Simulation summary

Compound  Space group  System  Method  Remark  Result  experiment
CoCuK<sub>2</sub>H<sub>6</sub>(11-20) slab  P-3m1, no. 164  8.3 Å thick film  DFT-r2SCAN  -  calculated lowest direct band-gap energy E<sub>dir</sub> 0.934 eV  -
Hf4SeS  P-6m2  P substituting for S, 1 in 4  HSE12s  -  average DOS within approximately ±0.4 eV of the Fermi level 0.275 states/eV per atom  -
Al<sub>12</sub>W  Im-3, no. 204  W-site Cd, sublattice concentration 1/4  r2SCAN+SOC  doubtful  average DOS within approximately ±0.4 eV of the Fermi level 0.277 states/eV per atom  -
GaAuSe<sub>2</sub>(101) slab  P4<sub>2</sub>/m, no. 84  13.2 Å thick film  DFT-PBEsol  -  surface energy per unit area 0.27 J/m2  -
Bi<sub>2</sub>CuY(100) slab  P4/nmm, no. 129  4.5 Å thick film  BLYP  -  ionization energy 3.52 eV  -
ordered Sr<sub>0.5</sub>Ca<sub>1.5</sub>Zn(101) slab  P4/mmm, no. 123  14.3 Å thick film  r2SCAN-L  doubtful  average DOS within approximately ±0.2 eV of the Fermi level 1.028 states/eV per atom  -
HfInSe2  R3m  (11-20) surface, 7.2 Å film  DFT-HSE06  -  work function 4.12 eV  -
Ba<sub>3</sub>SbClBr<sub>2</sub>  P4/mmm, no. 123  -  DFT (LDA)  -  mean atomic volume 40.2 Å3/atom  -
Fe<sub>2</sub>Ca<sub>2</sub>O<sub>4</sub>BrCl  Cm, no. 8  -  DFT-HSE06  -  net spin moment 1.00 μB/atom  -
Al<sub>4</sub>AgNi<sub>3</sub>  P4/mmm, no. 123  neutral vacancy on the Ni sublattice (site 2 of 2), 32-atom cell, μ<sub>i</sub> = μ<sub>i</sub>(pure element)  DFT-HSE06  doubtful: it includes the strain energy of another functional's geometry  E<sub>f</sub> 1.27 eV  -
HgAg<sub>2</sub>GeSSe<sub>3</sub>  Cm, no. 8  -  DFT-HSE06  -  enthalpy of formation -0.30 eV atom⁻¹  -
Ca2LaSbO6  P21/c  -  MACE-MPA-0 (machine-learned potential)  -  enthalpy of formation -2.80 eV atom⁻¹  -
Ti3Fe2Ga  P4/mmm  (110) surface, 4.1 Å film  DFT-r2SCAN  -  average DOS within approximately ±0.2 eV of the Fermi level 0.849 states/eV per atom  -
MnGaSn  I4/mmm  -  PBEsol+DMFT  -  highest long-lived on-site d-electron moment in the paramagnetic (PM) phase 2.329 Bohr magnetons; maximum equal-time d-shell moment 2.838 Bohr magnetons  -
fcc Pd  -  Pt on a lattice site, sublattice concentration 1/27  vdW-DF-cx  doubtful: it includes the strain energy of another functional's geometry  substitutional energy -0.09 eV  -
ordered ScAs<sub>0.5</sub>Sb<sub>0.5</sub>(110) slab  P4/mmm, no. 123  8.4 Å thick film  DFT-PBEsol  doubtful  work function 4.25 eV  -
Zn<sub>3</sub>BeS<sub>2</sub>Se<sub>2</sub>  R3m, no. 160  -  DFT-PBEsol  -  CBM effective mass 0.17 m0  -
Ga<sub>3</sub>Zr<sub>5</sub>  -  (101) film, approximately 7 Å thick, with In on the outermost Ga sites  DFT (LDA)  -  work function 4.10 eV  -
GaFrS<sub>2</sub>  C2/c, no. 15  -  DFT-r2SCAN  -  mean atomic volume 32.5 Å3/atom  -
Co<sub>2</sub>FeGe<sub>2</sub>  Pmma, no. 51  -  optB86b-vdW  -  net spin moment 0.48 μB/atom  -
D03 Fe<sub>3</sub>Ge  -  -  DFT (LDA)  -  average DOS within approximately ±0.4 eV of the Fermi level 0.937 states/eV per atom; electron spin polarization in an energy window around E<sub>F</sub> -0.65 %; maximum atom-resolved spin moment 2.534 Bohr magnetons  Fe3Ge (Pm-3m): ordered moment 2.2 μB (for Fe, magnetization and Mossbauer spectroscopy)
Au4In3Sb  I4/mmm  neutral Au-on-Sb antisite, 32-atom cell, from the pure elements  PET-MAD-S 1.6 (machine-learned potential)  -  E<sub>f</sub> 0.37 eV  -
ordered Ge<sub>2.75</sub>Si<sub>0.25</sub>C  Pm, no. 6  C-site N (site 1 of 4), sublattice concentration 1/8  vdW-DF-C09  -  calculated occupied-unoccupied gap 0.000 eV  -
SnCo<sub>3</sub>Nb<sub>2</sub>  -  (10-10) film, thickness t ≈ 9 Å (ordered-cell indices), Pt substitution at the outermost Co sites  DFT-HSE06  -  calculated band gap 0.00 eV  -